{"compound": "B2NP", "space_group": "R3m", "method": "PET-MAD-S 1.6 (machine-learned potential)", "remark": "without LO-TO splitting", "highest-frequency Γ mode without LO–TO splitting [1/cm]": 1008}
{"compound": "Cu2InO4Sc", "space_group": "P-3m1, No. 164", "method": "GGA-PBE", "remark": "without LO-TO splitting", "highest-frequency Γ mode without LO–TO splitting [1/cm]": 699}
{"compound": "Pb4SSe2Te", "space_group": "Cm", "method": "GFN1-xTB (tight binding)", "remark": "without LO-TO splitting", "highest-frequency Γ mode without LO–TO splitting [1/cm]": 249}
{"compound": "CuAu-ordered silver indium selenide", "space_group": "P-4m2, No. 115", "method": "MACE-MPA-0+D3(BJ) (machine-learned potential)", "remark": "without LO-TO splitting", "highest-frequency Γ mode without LO–TO splitting [1/cm]": 198, "observed": "AgInSe2 (I-42d): highest zone-centre phonon 219 cm⁻¹ (single crystal, polarised far-infrared reflectivity at room temperature)"}
{"compound": "ordered InSe0.5S0.5", "space_group": "R3m, No. 160", "system": "applied [1-100]–[0001] shear of +3.38%", "method": "PBE+D3(BJ)", "remark": "without LO-TO splitting", "highest-frequency Γ mode without LO–TO splitting [1/cm]": 262}
{"compound": "C2FSc3", "space_group": "P-3m1, No. 164", "method": "r2SCAN meta-GGA", "remark": "without LO-TO splitting", "highest-frequency Γ mode without LO–TO splitting [1/cm]": 654}
{"compound": "Pb2S2Ti3", "space_group": "R-3m, No. 166", "method": "SevenNet-0 (machine-learned potential)", "remark": "without LO-TO splitting", "highest-frequency Γ mode without LO–TO splitting [1/cm]": 372}
{"compound": "TaRhCo2", "space_group": "P4/mmm", "system": "+1.5% biaxial strain in the (100) plane, other dimensions held", "method": "PET-OMat-S (machine-learned potential)", "remark": "without LO-TO splitting", "highest-frequency Γ mode without LO–TO splitting [1/cm]": 227}
{"compound": "Ga2S2Te", "space_group": "I41md, No. 109", "system": "under 2 GPa", "method": "GGA-PBEsol", "remark": "without LO-TO splitting", "highest-frequency Γ mode without LO–TO splitting [1/cm]": 404}
{"compound": "ordered Cd0.5Zn0.5Te", "space_group": "P3m1, No. 156", "method": "r2SCAN meta-GGA", "remark": "without LO-TO splitting", "highest-frequency Γ mode without LO–TO splitting [1/cm]": 171}
{"compound": "NbSi8Ti3", "space_group": "Cm, No. 8", "method": "PET-MAD-S 1.6 (machine-learned potential)", "remark": "without LO-TO splitting", "highest-frequency Γ mode without LO–TO splitting [1/cm]": 463}
{"compound": "rhombohedral Sb", "space_group": "R-3m", "system": "+1.5% biaxial strain in the (0001) plane", "method": "GGA-PBEsol", "remark": "without LO-TO splitting", "highest-frequency Γ mode without LO–TO splitting [1/cm]": 132, "observed": "unstrained Sb (rhombohedral beta-antimony, R-3m): highest zone-centre phonon 150.1 cm⁻¹ (Raman microscopy)"}
{"compound": "ZnCd3Te4", "space_group": "P-43m", "system": "-3.6% uniaxial strain along [110]", "method": "PBE+D3(BJ)", "remark": "without LO-TO splitting", "highest-frequency Γ mode without LO–TO splitting [1/cm]": 175}
{"compound": "tin diselenide (SnSe2)", "system": "2D form, in-plane strain: +1.2%, biaxial", "method": "revPBE", "remark": "without LO-TO splitting", "highest-frequency Γ mode without LO–TO splitting [1/cm]": 240}
{"compound": "GeTi", "space_group": "Fm-3m, No. 225", "method": "DFT-LDA", "remark": "without LO-TO splitting", "highest-frequency Γ mode without LO–TO splitting [1/cm]": 310}
{"compound": "HfSeTe", "system": "2D form, in-plane strain: +1.2%, biaxial", "method": "PET-OMAD-S (machine-learned potential)", "remark": "without LO-TO splitting", "highest-frequency Γ mode without LO–TO splitting [1/cm]": 203}
{"compound": "Ge3Si", "space_group": "P3m1", "system": "+2.25% shear strain between [0001] and [11-20]", "method": "Tersoff (force field)", "remark": "without LO-TO splitting", "highest-frequency Γ mode without LO–TO splitting [1/cm]": 432}
{"compound": "PdPtRb4", "space_group": "R-3m, No. 166", "method": "GGA-PBEsol", "remark": "without LO-TO splitting", "highest-frequency Γ mode without LO–TO splitting [1/cm]": 78}
{"compound": "Ta3Nb2C5", "space_group": "Cm", "method": "MACE-MPA-0 (machine-learned potential)", "remark": "without LO-TO splitting", "highest-frequency Γ mode without LO–TO splitting [1/cm]": 569}
{"compound": "Ni2Th", "space_group": "P6/mmm, No. 191", "system": "with the lattice vectors of ThCu2", "method": "GGA-PBEsol", "remark": "without LO-TO splitting", "highest-frequency Γ mode without LO–TO splitting [1/cm]": 145}
{"compound": "sodium thallide (NaTl)", "space_group": "Fd-3m, No. 227", "method": "PBE+D3(BJ)", "remark": "without LO-TO splitting", "highest-frequency Γ mode without LO–TO splitting [1/cm]": 160}
{"compound": "HfTiO4", "space_group": "Cm", "method": "GGA-PBEsol", "remark": "without LO-TO splitting", "highest-frequency Γ mode without LO–TO splitting [1/cm]": 869}
{"compound": "ordered Sn0.5Ge0.5S0.5Te0.5", "space_group": "R3m, No. 160", "method": "r2SCAN meta-GGA", "remark": "without LO-TO splitting", "highest-frequency Γ mode without LO–TO splitting [1/cm]": 213}
{"compound": "CGeSn2", "space_group": "P-4m2, No. 115", "method": "vdW-DF2", "remark": "without LO-TO splitting", "highest-frequency Γ mode without LO–TO splitting [1/cm]": 407}